According to PET-OMAD-S (machine-learned potential), Bi2InS4Cl in C2/m, monoclinic has a bulk modulus B0 of 51 GPa.
In the lab, YAlO3 (Pnma) shows a bulk modulus of 192 GPa (isothermal equation of state from diffraction to 8.8 GPa). According to MACE-MPA-0 (machine-learned potential), yttrium orthoaluminate (YAlO3) in R-3c, rhombohedral has a bulk modulus B0 of 193 GPa.
At the SevenNet-0 (machine-learned potential) level, Sc3Ga in Pm-3m, cubic shows a bulk modulus B0 of 70 GPa.
According to MACE-MPA-0 (machine-learned potential), Mn3Ga in Pmm2 has a bulk modulus B0 of 85 GPa.
According to rVV10, CrBr2 in Cmc21 (remark: not the ground state) has a bulk modulus B0 of 21 GPa.
At the r²SCAN level, MgMo5Te8 in F-43m, cubic shows a bulk modulus B0 of 84 GPa.
At the r²SCAN level, ordered Hf0.5Zr0.5Fe2 in P-3m1, trigonal shows a bulk modulus B0 of 141 GPa.
According to PBEsol, Sr2PtAuGa12 in I4/mmm has a bulk modulus B0 of 73 GPa.
At the PET-OMAD-S (machine-learned potential) level, LiCuAlGaSe4 in Aem2, orthorhombic shows a bulk modulus B0 of 53 GPa.
According to PET-MAD-S 1.6 (machine-learned potential), B2PAs in I-42d, tetragonal has a bulk modulus B0 of 149 GPa.
At the PET-MAD-S 1.6 (machine-learned potential) level, AgPd2Zn in Fm-3m, cubic (starting from the I4/mmm structure) shows a bulk modulus B0 of 130 GPa.
According to MEAM (force field), Mn4Ni5 in I4/mmm, tetragonal (remark: not the ground state) has a bulk modulus B0 of 162 GPa.
According to PET-MAD-S 1.6 (machine-learned potential), Pt6Ga8Si in R-3, rhombohedral has a bulk modulus B0 of 143 GPa.
According to PET-OMat-S (machine-learned potential), Al2TeSe2 in P1, triclinic has a bulk modulus B0 of 24 GPa.
At the AM05 level, LaO2 in Fm-3m (remark: doubtful: the cell is unstable against strain in DFT) shows a bulk modulus B0 of 121 GPa.
According to PBEsol, Ba2Cu2Cd2S5 in C2/m, monoclinic has a bulk modulus B0 of 48 GPa.
At the HSE06 level, KAl6 in Pm-3m, cubic shows a bulk modulus B0 of 32 GPa.
At the PBEsol level, RuMn in P4/mmm, tetragonal shows a bulk modulus B0 of 263 GPa.
According to PET-OMAD-S (machine-learned potential), ordered Si0.5Sn0.5 in I-4, tetragonal has a bulk modulus B0 of 58 GPa.
At the MACE-MPA-0 (machine-learned potential) level, ordered Si0.5Ge0.5O2 in I-4, tetragonal shows a bulk modulus B0 of 27 GPa.
When GeO2 (rutile structure, P42/mnm) is measured, the bulk modulus is 257.6 GPa (298 K, adiabatic). At the PET-MAD-S 1.6 (machine-learned potential) level, beta-cristobalite-type germanium dioxide in I-42d, tetragonal shows a bulk modulus B0 of 28 GPa.
According to PBEsol, Ti2FePt in P4/mmm, tetragonal has a bulk modulus B0 of 210 GPa.
At the PBEsol level, CoNiGeSi3 in R3m, rhombohedral shows a bulk modulus B0 of 160 GPa.
At the GAM level, RbTlSc2Se4 in P-6m2, hexagonal (using the RbTlSc2S4 cell parameters) shows a bulk modulus B0 of 65 GPa.
According to r²SCAN, HfIrAu in Cmcm has a bulk modulus B0 of 197 GPa.
According to PET-OMat-S (machine-learned potential), Zr2FeN in P6_3/mmc, hexagonal has a bulk modulus B0 of 149 GPa.
At the PBEsol level, ordered Mg0.25Cd0.75Te0.25Se0.75 in R3m, rhombohedral shows a bulk modulus B0 of 47 GPa.
According to PET-OMat-S (machine-learned potential), MnFePtNi in Pmmm, orthorhombic has a bulk modulus B0 of 243 GPa.
According to PET-OMat-S (machine-learned potential), Fe2CoMn3 in P2/m, monoclinic (remark: not the ground state) has a bulk modulus B0 of 116 GPa.
According to N12, KBaAs in P-62m, hexagonal has a bulk modulus B0 of 24 GPa.
At the MACE-MPA-0 (machine-learned potential) level, Ru2In3Pb in Pmna shows a bulk modulus B0 of 87 GPa.
According to PET-MAD-S 1.6 (machine-learned potential), NaAlSe2 in I4/mcm has a bulk modulus B0 of 32 GPa.